First-principles data

crystal, space group, system, theory, remark, result, experimental value
W8Hg, I4/mmm, +3.6% uniaxial strain along [001], r2SCAN, without LO-TO splitting, highest-frequency Γ mode without LO–TO splitting 213 1/cm, -
MnAgZnIn, P4mm, -, HSE06, -, average volume per atom 18.0 Å³ per atom, -
ordered Al0.5In0.5Zr2C, P-6m2, -, HSE06, -, average DOS within approximately ±0.2 eV of the Fermi level 0.235 states/eV per atom, -
Mg3PBr3, Pm, -, HSE03, -, theoretical minimum direct band gap 2.646 eV, -
Pd2In3, P-3m1, +1.2% uniaxial strain along [0001], HSE06, -, average DOS within approximately ±0.2 eV of the Fermi level 0.239 states/eV per atom; tension-positive uniaxial stress 1.737 GPa, -
CaMgSeS, Amm2, -, SevenNet-0+D3(BJ) (machine-learned potential), doubtful: the cell and its end members may not have kept one structure, formation energy referenced to the Cmcm phases of CaMgS2 and CaMgSe2 16.09 meV atom⁻¹, -
Y3Co2Ga, P4/mmm, -, r2SCAN+SOC, -, average DOS within approximately ±0.2 eV of the Fermi level 0.503 states/eV per atom; max. atomic spin moment ms 1.523 μB; maximum absolute local orbital moment 0.055 μB, -
W3VSe4Te4, Pmm2, -, r2SCAN+rVV10, -, average DOS within approximately ±0.4 eV of the Fermi level 0.271 states/eV per atom, -
Rb2LuInI6, Fm-3m, -, LDA, -, orientationally averaged effective hole mass (harmonic average) 0.475 mₑ, -
Sr2CN2F2, P-3m1, -, r2SCAN+D3(BJ), -, "wavenumber of the lowest-lying optical phonon at the Brillouin zone centre (negative if imaginary) 69.43 1/cm; relative permittivity εr (electronic contribution, averaged over directions) 2.555; long-wavelength refractive index n∞ averaged over polarisation directions 1.598; birefringence Δn (ne − no) 0.181", -
Ag2HgGeTe4, I-42m, +1.5% biaxial strain in the (100) plane, PBEsol+D3(BJ), -, energy difference ΔE with respect to the unstrained lattice 1.607 meV atom⁻¹; mean in-plane normal stress in the tension-positive convention 0.600 GPa, -
CdCuAg4, C2/m, -, HSE06, -, wavenumber of the lowest-lying optical phonon at the Brillouin zone centre (negative if imaginary) 61.44 1/cm, -
SnSi4O9, C2, -, vdW-DF3-opt2, -, average volume per atom 11.2 Å³ per atom, -
Li2AcInSe3S, Cm, -, r2SCAN, -, static dielectric constant 14.8, -
VNO5, P4/nmm, -, rVV10, -, average volume per atom 10.4 Å³ per atom, -
TiFeCoGa, F-43m, -, HSEsol, -, wavenumber of the lowest-lying optical phonon at the Brillouin zone centre (negative if imaginary) 257.3 1/cm, -
ordered Na0.5Li0.5SnBr3, R3, -, PBEsol, -, electron effective mass 0.81 mₑ, -
TaB3, C2/m, -, r2SCAN, -, density 9.012 g/cc; mean nearest-neighbor separation 1.884 Å; a-axis length 8.391 Å; cell length b 3.032 Å; lattice parameter c 6.203 Å; lattice angle β of the conventional cell 94.76 degrees, -
TiN, P63/mmc, started as P63/mmc, PBEsol, -, average volume per atom 10.9 Å³ per atom, TiN (Fm-3m): volume = 9.49 Å³/atom (diffraction)
YScIn2N4, Pmm2, -1% uniaxial strain along [001], r2SCAN, -, a-axis length 3.335 Å; cell length b 4.740 Å; lattice parameter c 6.483 Å; density 6.796 g/cc; mean nearest-neighbor separation 2.301 Å; shortest N–X distance (X in the first shell) 2.278 Å, -
LiBeAs, P6_3mc, -, PET-MAD-S 1.6 (machine-learned potential), -, average volume per atom 13.4 Å³ per atom, LiBeAs (P4/nmm): volume = 14.57 Å³/atom (diffraction)
TaVWRu, P4mm, -, PET-MAD-S 1.6 (machine-learned potential), -, wavenumber of the lowest-lying optical phonon at the Brillouin zone centre (negative if imaginary) 127.6 1/cm, -
TaPd, P4/nmm, -1.6% uniaxial strain along [100], MS-B86bl, -, average DOS within approximately ±0.2 eV of the Fermi level 0.520 states/eV per atom; Fermi velocity averaged over the Fermi surface 4.676 10⁵ m/s; energy difference ΔE with respect to the unstrained lattice 1.647 meV atom⁻¹; tension-positive uniaxial stress -1.861 GPa, -
CoO, Cmc21, -, HSEsol, doubtful: it relaxed to a cell whose proportions differ from the given one's by over 8%, theoretical E_gap 1.99 eV, -